Computed values

CuIrNi3Ta (space group R3m, No. 160) was studied in SevenNet-l3i5 (machine-learned potential), where its V/N equals 12.4 Å³ per atom.

CaLa2Pt2 (space group P4/mbm, No. 127) was studied in r2SCAN+SOC, where its calculated Eg equals 0.00 eV.

The (001) facet of AuIn2Pd8 (space group Immm, No. 71) (12.0-Å-thick slab) was studied in BLYP (remark: doubtful), where its workfunction equals 4.33 eV.

Within DFT (PBEsol), a V_O^× center (site 1 of 4) in Hf2N2O3Ti (space group Amm2, No. 38) (48-atom supercell) is found to have a mean outward displacement of first-shell atoms from the defect site of 0.010 Å and a largest displacement magnitude among host-lattice atoms of 0.045 Å.

The (010) facet of O4TaV (space group P21/c, No. 14) (7.0-Å-thick slab) was studied in DFT (PBEsol), where its density of states within about 0.2 eV of the Fermi energy equals 0.551 states/eV per atom, its DOS spin polarization near EF equals 90.37 % and its largest local spin magnetic moment μ_spin equals 1.682 μB.

Within DFT (r2SCAN), Au4Fe (space group I4/mmm, No. 139) is found to have a net magnetic moment μ of 0.64 μB/atom. In experiments on Au4Fe (alloy, Fm-3m), the saturation moment per atom is 0.52 μB (saturation magnetisation at 5 K).

The (010) surface of CdHgZn3Te5 (space group Cm) (4.4 Å film) was studied in DFT (PBEsol), where its surface formation energy equals 0.24 J/m^2.

A V_Se^× center in CsCl-type PuSe (32-atom supercell) was studied in hybrid DFT (HSE06), where its total spin moment per cell equals 97.75 μB and its largest local spin magnetic moment μ_spin equals 5.397 μB.